Calculated properties

Ti<sub>6</sub>FeGa<sub>2</sub> (P-62m) by DFT-r2SCAN -> Ti 3d orbital occupancy per atom 2.9, band center ε_3d − E<sub>F</sub> of occupied Ti states -1.33 eV, Fe 3d orbital occupancy per atom 6.9, band center ε_3d − E<sub>F</sub> of occupied Fe states -2.06 eV, Ga 4s orbital occupancy per atom 1.2, band center ε_4s − E<sub>F</sub> of occupied Ga states -6.52 eV
GeSCl<sub>2</sub> (Pnna) by r²SCAN+rVV10 -> calculated VBM–CBM gap 3.33 eV
Hf<sub>4</sub>Rh<sub>5</sub>Pt (C2/m) by DFT-r2SCAN -> interband contribution to ε<sub>2</sub> at 0.5 eV 58, interband contribution to ε<sub>2</sub> at 0.75 eV 42, interband contribution to ε<sub>2</sub> at 1 eV 36, interband contribution to ε<sub>2</sub> at 1.25 eV 33, interband contribution to ε<sub>2</sub> at 1.5 eV 27, interband contribution to ε<sub>2</sub> at 2 eV 22
TaW2Mo (Immm) by DFT-r2SCAN -> elastic stiffness C44 151 GPa, elastic stiffness C55 103 GPa, elastic stiffness C66 119 GPa
Hf<sub>5</sub>ZrIn<sub>6</sub> (Cmmm) by DFT-r2SCAN -> cell volume per atom 21.4 A^3/atom
Pm<sub>3</sub>AuO<sub>6</sub> (P-1) by DFT-r2SCAN -> hole effective mass at 12° from the normal to the ab plane 1.4 m_e, hole effective mass at 11° from the b axis 1.8 m_e, hole effective mass at 6 degrees from the crystallographic a direction 4.7 m_e
CeAsO<sub>3</sub> (P2<sub>1</sub>/m) by DFT-HSE06 -> calculated VBM–CBM gap 3.53 eV
SrFe<sub>2</sub>O<sub>4</sub> (P2<sub>1</sub>/m) by r²SCAN+U -> EFG V<sub>zz</sub> (Sr) -3.77 ×10²¹ V/m², EFG asymmetry parameter η at the Sr site 0.47, Sr quadrupolar coupling constant C<sub>Q</sub> (absolute value) 27.8 MHz, position of the highest-frequency peak in the strontium NQR spectrum 4.55 MHz
Sc<sub>2</sub>Ni (Pnma) by DFT-r2SCAN -> Sc 3d projected DOS at the Fermi level (states/eV per Sc atom) 1.05, Ni 3d projected DOS at the Fermi level (states/eV per Ni atom) 0.31
Sr2ZnSi (P21/m) by DFT-r2SCAN -> heat of formation -0.39 eV per atom
TlCdTeCl (P3m1) by r²SCAN+rVV10 -> minimum Cd–Cl interatomic distance 2.55 Å, minimum Cd–Te interatomic distance 2.82 Å, minimum Tl–Cl interatomic distance 3.09 Å
NiCu<sub>2</sub>Zn (P4/mmm) by DFT-r2SCAN -> d<sub>NN</sub>(Cu–Cu) 2.51 Å, minimum Ni–Zn interatomic distance 2.51 Å
Sc<sub>2</sub>Te<sub>3</sub> (P2<sub>1</sub>/m) by r²SCAN+rVV10 -> rate of change of the band gap with pressure -96.1 meV/GPa, calculated bandgap volume deformation potential α<sub>V</sub> 3.66 eV, calculated dE_g^dir/d ln V 3.23 eV, bulk modulus (K) 38.1 GPa
Mn2Rh4GaAl (P4/mmm) by DFT-r2SCAN -> calculated VBM–CBM gap 0.00 eV
MgNi (Fd-3m) by DFT-r2SCAN -> net magnetic moment μ 0.00 μ_B/atom
Cu<sub>6</sub>TiTaS<sub>8</sub> (P-4m2) by DFT-r2SCAN -> mean Cu Bader volume 14.2 Å³, mean Ti Bader volume 9.1 Å³, mean Ta Bader volume 12.9 Å³, mean S Bader volume 27.8 Å³
CaMgHgPb (F-43m) by DFT-HSE06 -> calculated VBM–CBM gap 0.00 eV
Sb<sub>2</sub>Te<sub>3</sub> (C2/m) by r²SCAN+rVV10 -> hole effective mass at 22° from the normal to the ab plane 0.16 m_e, hole effective mass along the b axis 0.21 m_e, effective hole mass 11° away from the [10−1] direction 0.94 m_e [experiment: Sb2Te3 (R-3m): hole mass 0.2 m_e (single crystal, in the basal plane, p-type, one type of hole, reflectivity)]
B2 YIn (Pm-3m) by DFT-r2SCAN -> cell volume per atom 26.5 A^3/atom [experiment: volume 27.65 Å³/atom (diffraction)]
LiBa<sub>3</sub>RhO<sub>6</sub> (C2/c) by DFT-HSE06 -> calculated lowest direct bandgap 1.41 eV
Gd<sub>3</sub>Al<sub>4</sub>AmO<sub>12</sub> (Pm) by r²SCAN shifted to the HSE06 gap -> long-wavelength refractive index 1.93, optical permittivity ε<sub>opt</sub> 3.71, n(589 nm) 1.95, long-wavelength birefringence 0.028, birefringence Δn at 589 nm 0.035, Abbe coefficient 50
C<sub>26</sub>H<sub>22</sub>Cu<sub>3</sub>N<sub>8</sub>O<sub>10</sub> (P-1) by r²SCAN+rVV10 -> elastic stiffness C11 72.0 GPa, elastic stiffness C12 34.8 GPa, elastic stiffness C13 28.1 GPa, elastic stiffness C22 44.1 GPa, elastic stiffness C23 21.8 GPa, elastic stiffness C33 26.5 GPa
Hf3Ti2Al3 (P63/mcm) by DFT-r2SCAN -> heat of formation -0.39 eV per atom
PaI<sub>4</sub> (C2/c) by r²SCAN+rVV10 shifted to the HSE06 gap -> long-wavelength refractive index 2.02, optical permittivity ε<sub>opt</sub> 4.07, n(589 nm) 2.08, long-wavelength birefringence 0.061, birefringence Δn at 589 nm 0.070, Abbe coefficient 21